A (0001) slab of Pt₂Au (about 14 Å thick ({111} on the underlying cubic axes), with Ir for the outermost Pt) was studied in HSE06, where its calculated band gap equals 0.00 eV.
A Bi-for-Sn substitution in Sr₂SnI₆ in R-3m (1 in 4) was studied in rVV10, where its ΔE_sub equals 1.31 eV.
Within LDA, the (001) surface of ZrB12 in Fm-3m (11.0 Å film) is found to have a calculated band gap of 0.00 eV. Experiment gives bulk ZrB12 (Fm-3m) a band gap of 0 eV (a metal, no gap).
A Se-for-Ge substitution in rutile germania (1 in 16) was studied in PBEsol+U, where its calculated largest spacing between adjacent energy levels near the Fermi level equals 1.727 eV and its calculated ε(lowest unoccupied) − ε(highest occupied) equals 1.727 eV. As measured, undoped GeO2 (rutile, P42/mnm) has a band gap of 4.6 eV.
A vanadium-for-Cd substitution (site 3 of 4) in Cd₄Hg₃Te₇ in C2 (1 in 8) was studied in HSE06, where its calculated largest spacing between adjacent energy levels near the Fermi level equals 0.330 eV, its calculated ε(lowest unoccupied) − ε(highest occupied) equals 0.330 eV, its net spin magnetization integrated over the cell equals 3 Bohr magnetons and its highest spin magnetic moment among all atomic sites equals 2.688 Bohr magnetons.
Within EAM (force field), Pt7Ag2 in P-31m is found to have a Hill-averaged shear modulus G_H of 61.97 GPa, a VRH Young's modulus of 171.7 GPa, a C11 of 356.1 GPa, a C12 of 216.6 GPa, a C13 of 195.2 GPa and a C33 of 327.9 GPa.
Within r²SCAN+rVV10, a neutral missing W atom (next to 3 Se and 3 Te) in W₂SSe₂Te in P3m1 (24-atom cell, from the pure elements) (remark: doubtful: it includes the strain energy of another functional's geometry) is found to have an E_form of 3.12 eV.
Within WC, an As-for-O substitution in reidite (zirconium orthosilicate) in I4₁/a (1 in 16) is found to have a net spin magnetization integrated over the cell of 1 Bohr magnetons and a highest spin magnetic moment among all atomic sites of 0.451 Bohr magnetons.
the La₅As₄Bi(11-20) surface in R-3m (4.4 Å film) was studied in r2SCAN, where its γ_surf equals 0.92 J/m^2.
Within r²SCAN+SOC, the YScAs(101) surface in P4/nmm (10.8 Å film) is found to have an average DOS within approximately ±0.2 eV of the Fermi level of 1.130 states/eV per atom.
Within r²SCAN+rVV10, a neutral Ni vacancy in CoFeNiO4 in Imma (28-atom cell) is found to have a net spin magnetization integrated over the cell of 24 Bohr magnetons and a highest spin magnetic moment among all atomic sites of 3.748 Bohr magnetons.
Within HSE06, the Nb₃Ru(001) surface in Cmcm (4.5 Å film) is found to have a workfunction of 4.29 eV.